DFT results

When AsAuSi in R3m is calculated with GW (G0W0@r2SCAN), the calculated minimum direct band gap is 1.953 eV.
When Al2BP3 in P3m1 is calculated with PBEsol on HSE06 bands + SOC, the basal-plane μp at 300 K is 252.4 cm² V⁻¹ s⁻¹, the hole drift mobility μp (∥ c, T = 300 K) is 61.80 cm² V⁻¹ s⁻¹, the average hole mobility in the strained plane at 300 K is 252.4 cm² V⁻¹ s⁻¹ and the hole drift mobility perpendicular to the plane of strain (T = 300 K) is 61.80 cm² V⁻¹ s⁻¹.
We ran HSE06 hybrid DFT on C2Hf3N2Ta in Cmmm and found that its calculated energy band gap is 0.00 eV.
When F5H3Sr4 in P-43m is calculated with r2SCAN meta-GGA, the bulk modulus B is 59 GPa.
We ran HISS on Ir4P4STe3 in R3 (+3% biaxial strain in the (0001) plane) (remark: without LO-TO splitting) and found that its highest phonon wavenumber at q = 0 (without LO–TO splitting) is 427 cm⁻¹.
We ran r2SCAN meta-GGA on Sr2Pd2Ag in Immm (+1.5% shear strain between [010] and [100]) and found that its lowest Γ-point phonon frequency excluding acoustic modes (imaginary reported as negative) is 70.92 cm⁻¹.
We ran TM on Mg2Pd3Sc in P4/mmm (+3% uniaxial strain along [110], other dimensions held) and found that its DOS near EF (about ±0.2 eV) is 0.485 states/eV per atom.
We ran HSE06 hybrid DFT on In2N in P63mc and found that its lowest Γ-point phonon frequency excluding acoustic modes (imaginary reported as negative) is 35.29 cm⁻¹.
We ran r2SCAN meta-GGA on InZn in P6_3/mmc and found that its basal-plane resistivity scaling figure of merit (ρ0λ) is 9.982 10⁻¹⁶ Ω m² and its ρ × λ parallel to the c axis is 10.14 10⁻¹⁶ Ω m².
When Ag2SrTe2 in P-3m1 is calculated with GGA-PBEsol, the formation enthalpy is -0.71 eV atom⁻¹.
When CN2Ru3 in Amm2 (on the lattice of Ta3CN2) is calculated with LAK, the DOS near EF (about ±0.2 eV) is 0.651 states/eV per atom.
When AgAl7Ca2 in P-4m2 is calculated with HSE06 hybrid DFT, the DOS near EF (about ±0.2 eV) is 0.151 states/eV per atom.
When Sr2Ge4Sb3As in Cm (on the lattice of Sr2Sn4Sb3As) is calculated with r2SCAN meta-GGA, the lowest Γ-point phonon frequency excluding acoustic modes (imaginary reported as negative) is 28.96 cm⁻¹.
We ran HSE06 hybrid DFT on Mg2HgZn2Se5 in R3m (+2% uniaxial strain along [11-20]) and found that its lowest Γ-point phonon frequency excluding acoustic modes (imaginary reported as negative) is 23.81 cm⁻¹.
When Ca2PtSe in R-3m is calculated with GGA-PBEsol, the bulk modulus B is 55 GPa.
When cadmium monosulfide (CdS) in P4_2/mnm (-3.6% uniaxial strain along [110]) is calculated with r2SCAN meta-GGA, the average lateral strain is 1.155 %.
When AlAs2B in R3m (-2% uniaxial strain along [1-100]) is calculated with CHGNet 0.3.0 (machine-learned potential) (remark: doubtful: it relaxed to a cell whose proportions differ from the given one's by over 8%), the strain energy is 1.662 meV atom⁻¹ and the uniaxial tensile stress (negative in compression) is -1.194 GPa.
We ran r2SCAN+D3(BJ) on As2SeTe2 in R-3m and found that its electron effective mass is 0.10 m_e.
When Ge5Pb2Si3 in R3m is calculated with GGA-PBEsol, the single-crystal elastic constant C33 is 109.4 GPa, the single-crystal elastic constant C44 is 26.69 GPa, the Voigt-Reuss-Hill Poisson ratio ν_VRH is 0.283, the speed of sound (longitudinal, polycrystalline) is 4.110 km s⁻¹, the polycrystalline shear wave velocity is 2.260 km s⁻¹ and the Debye temperature (elastic) is 256.4 K.
We ran PET-MAD-S 1.6 (machine-learned potential) on BaGeZn in P6_3/mmc and found that its cell volume per atom is 27.4 Å^3/atom. Experiment gives BaGeZn (P63/mmc) a volume of 27.68 Å³/atom (diffraction).
When Ta2Ti2CN in P-3m1 is calculated with HSE06 hybrid DFT, the calculated energy band gap is 0.00 eV.
We ran optB88-vdW on C3V2Zr4 in P31m and found that its DOS near EF (about ±0.2 eV) is 1.010 states/eV per atom.
When AlGaS2Se in Cm is calculated with r2SCAN meta-GGA, the formation enthalpy is -0.97 eV atom⁻¹.
When MgNa2SSe3Sn in Cm is calculated with r2SCAN meta-GGA (remark: without LO-TO splitting), the highest phonon wavenumber at q = 0 (without LO–TO splitting) is 326 cm⁻¹.
When CaFe2S4 in I4/m is calculated with PBEsol+SOC, the net magnetization is 0.00 Bohr magnetons per atom.
When CdMn2ZrO6 in R3 is calculated with N12-SX, the orientationally averaged effective hole mass (harmonic average) is 1.191 m_e and the maximum site-projected spin moment is 4.448 μB.
When Pb4CGe3 in P-4m2 (+3% biaxial strain in the (001) plane, other dimensions held) is calculated with GGA-PBEsol, the DOS near EF (about ±0.2 eV) is 0.279 states/eV per atom, the strain energy is 15.64 meV atom⁻¹ and the average in-plane stress (σxx + σyy)/2 (tensile > 0) is 2.787 GPa.
When CoCu4Ta in F-43m is calculated with GGA-PBEsol, the Voigt-Reuss-Hill Poisson ratio ν_VRH is 0.329, the speed of sound (longitudinal, polycrystalline) is 5.280 km s⁻¹, the polycrystalline shear wave velocity is 2.668 km s⁻¹ and the Debye temperature (elastic) is 388.4 K.
We ran vdW-DF-cx on zirconium chloride (ZrCl4) in I-42m and found that its lowest Γ-point phonon frequency excluding acoustic modes (imaginary reported as negative) is 60.25 cm⁻¹.
When Mn5Sn in Cmmm is calculated with GGA-PBEsol, the formation enthalpy is 0.05 eV atom⁻¹.
When RbLi2AsBr6 in R-3 is calculated with r2SCAN+SOC, the formation enthalpy is -1.39 eV atom⁻¹.
We ran r2SCAN meta-GGA on Ga3InP3Sb in P3m1 (at 2 GPa) and found that its cell volume per atom is 23.1 Å^3/atom.